DFT (r2SCAN) run on TiN, under 3 GPa finished: cell volume per atom = 9 A^3/atom; vs experimental value: TiN (Fm-3m) at ambient pressure: volume 9.49 Å³/atom (diffraction)
DFT (LDA) run on C49 TiSi2 (Cmcm, orthorhombic) finished: cell volume per atom = 14 A^3/atom; vs experimental value: TiSi2 (Fddd): volume 14.14 Å³/atom (diffraction)
DFT (r2SCAN) run on BaCu2Se2 (I4/mmm, tetragonal) finished: cell volume per atom = 22 A^3/atom; vs experimental value: volume 21.52 Å³/atom (diffraction)
PBEsol+D3(BJ) run on Na2Li (I4/mcm, tetragonal) finished: cell volume per atom = 29 A^3/atom